DFT results

CsFe2Sb2 in I4/mmm, #139; r²SCAN; net spin moment: 1.0 μ_B/atom
UPtGa5 in P4/mmm; PBEsol+SOC (remark: doubtful); net spin moment: 0.1 μ_B/atom
NiCN2 (nickel carbodiimide) in P63/mmc, #194, in the unit cell of PbCN2; r²SCAN; net spin moment: 0.5 μ_B/atom
V2Si2O7 in Fd-3m; rSCAN; net spin moment: 0.4 μ_B/atom
Mn2Fe4CoNi5 in Pmm2; r²SCAN; net spin moment: 1.9 μ_B/atom
FeB (iron monoboride) in Pnma, #62, ↑↓↑↓ spin order; DFT-LDA; net spin moment: 0.0 μ_B/atom [measured: FeB (Pnma): saturation moment per atom 0.56 μB (extrapolated to 0 K)]
α-oxygen in C2/m, #12, -1% [010] uniaxial strain; rev-vdW-DF2 (remark: doubtful: a reported test of magnetic order or of stability may not show what is said of it); net spin moment: 1.0 μ_B/atom
Ag2CoSiTe4 in I-42m, #121, (001) biaxial strain, ε = +2.4%; r²SCAN; net spin moment: 0.4 μ_B/atom
Mn3Pd5 in P4/mmm, #123, spins antiparallel between neighbouring (110) planes; r²SCAN; net spin moment: 0.0 μ_B/atom
CaCu5-type YCo5, +2% [11-20] uniaxial strain; GGA-PBEsol; net spin moment: 1.1 μ_B/atom [measured: unstrained YCo5 (P6/mmm): saturation moment per atom 1.383 μB (low-temperature magnetization)]
FeIr2 in P-3m1, spins 120° spiral; DFT-LDA; net spin moment: 0.0 μ_B/atom
Co3Ag4Cu in P2/m, #10, (001) biaxial strain, ε = +1%; GGA-PBEsol; net spin moment: 0.6 μ_B/atom